{"compound": "Co₂Cr₂GaIr₂Si", "space_group": "P4̄m2, #115", "method": "GGA-PBEsol", "elastic constant C11 [GPa]": 396.3, "elastic constant C12 [GPa]": 124.2, "elastic constant C13 [GPa]": 226.7, "elastic constant C33 [GPa]": 277.1, "elastic constant C44 [GPa]": 142.2, "Poisson's ratio (Hill average)": 0.361}
{"compound": "Cd₄Hg₃S₆Se", "space_group": "R3m, #160", "method": "PET-OMat-S+D3(BJ) (machine-learned potential)", "lowest optical phonon at the zone centre (negative if imaginary) [cm⁻¹]": 16.01}
{"compound": "Al₃BN₃Sb", "space_group": "P3m1, #156", "method": "rev-vdW-DF2", "density of states within about 0.2 eV of the Fermi level [states/eV per atom]": 0.208}
{"compound": "AsB₄P₃", "space_group": "P3m1, #156", "system": "shear strain of +2.4% between the [112̄0] and [11̄00] directions", "method": "HSE", "theoretical smallest direct gap [eV]": 3.072}
{"compound": "V2TiSi2C5", "space_group": "P3m1", "method": "r²SCAN", "density of states within about 0.2 eV of the Fermi level [states/eV per atom]": 0.406}
{"compound": "C₁₅H₁₀O₂", "space_group": "P1̄, #2", "system": "under 2 GPa pressure", "method": "r2SCAN+D3(BJ)", "remark": "without LO-TO splitting", "highest zone-center phonon [cm-1]": 3250}
{"compound": "Fe₄GaIr₂Ru₂Ti₄Zn₃", "space_group": "Fmm2, #42", "system": "under 4 GPa pressure", "method": "PBEsol+DMFT", "theoretical band gap [eV]": 0.00}
{"compound": "PtZn₃", "space_group": "I4/mmm, #139", "method": "PET-OMat-S (machine-learned potential)", "volume [Å³/atom]": 14.5}
{"compound": "C₈H₈N₁₈O₈", "space_group": "P1̄, #2", "system": "(001)-plane biaxial strain: -1%", "method": "r2SCAN+D4", "remark": "doubtful", "electron effective mass [m_e]": 8.87}
{"compound": "strontium superoxide", "space_group": "P2/m, #10", "method": "BEEF-vdW", "volume [Å³/atom]": 16.2}
{"compound": "VMo2TaSe8", "space_group": "P3m1", "system": "-1.5% uniaxial strain along [11-20]", "method": "mBEEF", "density of states within about 0.4 eV of the Fermi level [states/eV per atom]": 0.182, "spin polarisation near the Fermi level [%]": 2.88, "largest spin moment on one atom [μB]": 1.300}
{"compound": "C₁₆H₂₈CuN₂O₂", "space_group": "C2/c, #15", "system": "(100)-plane biaxial strain: -1.5%", "method": "HSE06+D3", "theoretical band gap [eV]": 2.85}
{"compound": "AlIn₂Se₂Te", "space_group": "Cm, #8", "system": "(001)-plane biaxial strain: -3%", "method": "rev-vdW-DF2", "remark": "doubtful", "electron effective mass [m_e]": 0.33}
{"compound": "Ba2PbSi2O7", "space_group": "I4/mmm", "system": "at 10 GPa", "method": "rSCAN", "theoretical band gap [eV]": 2.91}
{"compound": "AlPd₆Sb", "space_group": "Cmmm, #65", "method": "PET-OMAD-S (machine-learned potential)", "formation energy [eV/atom]": -0.55}
{"compound": "Cl₅Cs₂Tl", "space_group": "I4mm, #107", "system": "+0.75% uniaxial deformation along [110]", "method": "GGA-PBEsol", "theoretical smallest direct gap [eV]": 2.368}
{"compound": "tetragonal O₄V₂Zn", "system": "under 4 GPa pressure", "experiment": "O4V2Zn (Fd-3m) at ambient pressure: volume = 10.62 Å³/atom (diffraction)", "method": "PET-OMat-S (machine-learned potential)", "volume [Å³/atom]": 11.0}
{"compound": "Al4GaP3As2", "space_group": "Cm", "method": "GGA-PBEsol", "formation energy [eV/atom]": -0.49}
{"compound": "CsTe₅TiU", "space_group": "Pmma, #51", "system": "(001)-plane biaxial strain: +1.6%", "method": "r²SCAN", "density of states within about 0.4 eV of the Fermi level [states/eV per atom]": 0.526, "spin polarisation near the Fermi level [%]": 44.86, "largest spin moment on one atom [μB]": 2.268, "mean in-plane stress, positive in tension [GPa]": 0.748}
{"compound": "Cd₂Hg₂MgSe₅", "space_group": "I4̄m2, #119", "system": "(001)-plane biaxial strain: +1.6%", "method": "HSE", "theoretical smallest direct gap [eV]": 0.966, "energy relative to the unstrained cell [meV/atom]": 1.783, "mean in-plane stress, positive in tension [GPa]": 0.698}
{"compound": "Ag₆CaGa₂", "space_group": "P4/mmm, #123", "method": "MACE-MPA-0 (machine-learned potential)", "remark": "doubtful: it relaxed to a cell whose proportions differ from the given one's by over 8%", "shear modulus (Hill average) [GPa]": 16.86, "Young's modulus (Hill average) [GPa]": 46.05, "elastic constant C11 [GPa]": 77.78, "elastic constant C12 [GPa]": 32.83, "elastic constant C13 [GPa]": 59.79, "elastic constant C33 [GPa]": 80.04}
{"compound": "ordered Sn₀.₅Ge₀.₅Pb₂", "space_group": "P3̄m1, #164", "system": "under 1 GPa pressure", "method": "PET-OMAD-S (machine-learned potential)", "volume [Å³/atom]": 35.8}
{"compound": "SiV₂", "space_group": "I4/mmm, #139", "method": "RPA@r2SCAN", "formation energy [eV/atom]": -0.40}
{"compound": "Co₃MoSi₂", "space_group": "P4/mmm, #123", "method": "SevenNet-l3i5 (machine-learned potential)", "remark": "without LO-TO splitting", "highest zone-center phonon [cm-1]": 356}
{"compound": "AlV₃", "space_group": "Pm3̄n, #223", "system": "(001)-plane biaxial strain: +0.5%", "method": "BEEF-vdW", "remark": "doubtful", "energy relative to the unstrained cell [meV/atom]": -0.520}
{"compound": "Pt₂S₃Se₃Sn", "space_group": "P3m1, #156", "method": "rVV10", "formation energy [eV/atom]": -0.36}
{"compound": "Cs2ReF6", "space_group": "P-3m1", "method": "SevenNet-0+D3(BJ) (machine-learned potential)", "bulk modulus [GPa]": 24}
{"compound": "Nb₂SSeTe₂", "space_group": "P3m1, #156", "method": "r2SCAN+rVV10", "density of states within about 0.4 eV of the Fermi level [states/eV per atom]": 0.728}
{"compound": "La2Au6Al", "space_group": "P-3m1", "method": "HSE", "shear modulus (Hill average) [GPa]": 22.27, "Young's modulus (Hill average) [GPa]": 61.91, "elastic constant C11 [GPa]": 116.7, "elastic constant C12 [GPa]": 68.28, "elastic constant C13 [GPa]": 89.94, "elastic constant C33 [GPa]": 128.1}
{"compound": "B₆CaO₁₂Pb₂", "space_group": "R3̄, #148", "system": "-2.25% equibiaxial strain in (0001), other strain components zero", "method": "rev-vdW-DF2", "hole mass (harmonic mean over directions) [m_e]": 1.532, "energy relative to the unstrained cell [meV/atom]": 8.754, "mean in-plane stress, positive in tension [GPa]": -5.179}
{"compound": "ruthenium(VIII) oxide", "space_group": "C2/c, #15", "system": "(001)-plane biaxial strain: -2%", "method": "PET-OMat-S+D3(BJ) (machine-learned potential)", "volume [Å³/atom]": 15.2}
{"compound": "B₄N₂PSb", "space_group": "Cm, #8", "method": "GGA-PBEsol", "formation energy [eV/atom]": -0.05}